CoNiCu2Al6 intermetallic [P3m1], neutral Al vacancy (next to 6 Al, 3 Co and 3 Cu), 30 atoms/cell by r²SCAN → average DOS within approximately ±0.4 eV of the Fermi level 0.293 states/eV per atom
Rh3Al intermetallic [P63/mmc], Cd-on-Al substitution, on 1 of 6 sublattice sites by r²SCAN → average DOS within approximately ±0.4 eV of the Fermi level 0.878 states/eV per atom
rubidium cadmium arsenide (RbCd4As3) [R-3m], C-on-As substitution (4-fold site), C doping level: 16.7% by revPBE+D3(BJ) (remark: doubtful) → average DOS within approximately ±0.4 eV of the Fermi level 0.209 states/eV per atom
Cd2SSe [P4/mmm] by PBEsol → average DOS within approximately ±0.4 eV of the Fermi level 0.124 states/eV per atom
Ge2SiC [P-4m2], neutral antisite Ge on the Si sublattice, 32 atoms/cell by PBEsol → average DOS within approximately ±0.4 eV of the Fermi level 0.099 states/eV per atom
La2Pd2Pt2Ga3Al3 [P-3m1] by LDA → average DOS within approximately ±0.4 eV of the Fermi level 0.428 states/eV per atom
ordered Ge1.5Si1.5C [P3m1], neutral antisite Si on the C sublattice (next to 3 Ge and 1 Si), 32 atoms/cell by PBEsol → average DOS within approximately ±0.4 eV of the Fermi level 0.144 states/eV per atom
NbSi2C3 [P3m1], neutral antisite Si on the Nb sublattice, 24 atoms/cell by BLYP → average DOS within approximately ±0.4 eV of the Fermi level 0.263 states/eV per atom
copper bromide (CuBr2), two-dimensional crystal by PBE → average DOS within approximately ±0.4 eV of the Fermi level 0.554 states/eV per atom, spin polarisation in the vicinity of the Fermi level -7.86 %, maximum spin magnetic moment on a single atom 0.314 μB
Pt3SSe5 [R3], Bi-on-Se substitution (site 2 of 3), Bi doping level: 20% by LDA → average DOS within approximately ±0.4 eV of the Fermi level 0.300 states/eV per atom
Si4Ge3C [R3m], Sb substituting for Si (site 2 of 2), under +3% of biaxial strain in the (111) plane, 1 in 16 by GFN1-xTB (tight binding) → average DOS within approximately ±0.4 eV of the Fermi level 0.151 states/eV per atom
silver oxide (Ag3O4) [P21/c] by PBE+D3(BJ) (remark: doubtful) → average DOS within approximately ±0.4 eV of the Fermi level 0.410 states/eV per atom
sodium bismuth hydride (NaBiH6) [R-3], neutral antisite Bi on the Na sublattice, biaxially strained by -1.5% in the (0001) plane, cell of 32 atoms by revPBE+D3(BJ) (remark: doubtful: it relaxed to a cell whose proportions differ from the given one's by over 8%) → average DOS within approximately ±0.4 eV of the Fermi level 0.084 states/eV per atom
W2V2S7Se [Pm] by PBE+D3(BJ) → average DOS within approximately ±0.4 eV of the Fermi level 0.449 states/eV per atom
BC8 Ge by PBE → average DOS within approximately ±0.4 eV of the Fermi level 0.192 states/eV per atom
Mg [Fm-3m], neutral Mg vacancy, 27-atom cell by r²SCAN+D3(BJ) → average DOS within approximately ±0.4 eV of the Fermi level 0.464 states/eV per atom
Ta2Mo2CN3 [P3m1], Bi-on-Mo substitution (site 1 of 2), Bi doping level: 12.5% by PBEsol → average DOS within approximately ±0.4 eV of the Fermi level 0.396 states/eV per atom
barium aluminum silicide (BaAlSi) [P-6m2] by PBE → average DOS within approximately ±0.4 eV of the Fermi level 0.529 states/eV per atom
In [R-3m], neutral vacancy, 27 atoms/cell by r²SCAN → average DOS within approximately ±0.4 eV of the Fermi level 0.432 states/eV per atom
NiTeSe [P3m1] by optB88-vdW → average DOS within approximately ±0.4 eV of the Fermi level 0.475 states/eV per atom
palladium cobalt sulfide (PdCo2S4) [Fd-3m] by r²SCAN → average DOS within approximately ±0.4 eV of the Fermi level 0.500 states/eV per atom
hexagonal HfB2 by PBE → average DOS within approximately ±0.4 eV of the Fermi level 0.088 states/eV per atom
LaIn2Ga4 intermetallic [Cmm2] by PBEsol (remark: doubtful) → average DOS within approximately ±0.4 eV of the Fermi level 0.236 states/eV per atom
tantalum niobium nitride (TaNb2N3) [P-6m2], neutral Nb vacancy, 24 atoms/cell by LDA → average DOS within approximately ±0.4 eV of the Fermi level 0.298 states/eV per atom
B2 CoAl by revTPSS → average DOS within approximately ±0.4 eV of the Fermi level 0.390 states/eV per atom
Hf2GeSiTe2 [P-4m2], Ta-on-Hf substitution, on 1 of 8 sublattice sites by PBEsol → average DOS within approximately ±0.4 eV of the Fermi level 0.244 states/eV per atom
ScNi6C2Te2 [Pm] by PBEsol → average DOS within approximately ±0.4 eV of the Fermi level 0.558 states/eV per atom
Fe7Co4Ni3 intermetallic [P4/mmm], Cu-on-Fe substitution (site 3 of 4), Cu doping level: 7.14% by PBEsol → average DOS within approximately ±0.4 eV of the Fermi level 0.965 states/eV per atom, spin polarisation in the vicinity of the Fermi level -65.71 %, cell spin magnetic moment 52.88 μB, maximum spin magnetic moment on a single atom 2.744 μB
IrCu2Al3 [Cmmm], neutral Al vacancy (8-fold site), 24-atom cell by rSCAN → average DOS within approximately ±0.4 eV of the Fermi level 0.228 states/eV per atom
Chevrel-phase Mo6SnS8 by LDA (remark: doubtful) → average DOS within approximately ±0.4 eV of the Fermi level 0.471 states/eV per atom
CaF2-type NiSi2, Bi-on-Si substitution, Bi doping level: 6.25% by PBE → average DOS within approximately ±0.4 eV of the Fermi level 0.300 states/eV per atom
AlB2-type CrB2 by RPBE → average DOS within approximately ±0.4 eV of the Fermi level 0.718 states/eV per atom, spin polarisation in the vicinity of the Fermi level 47.17 %, maximum spin magnetic moment on a single atom 1.037 μB; vs experimental value: ordered moment = 0.5 μB (hexagonal C32 (AlB2-type), single crystal, for Cr, neutron scattering)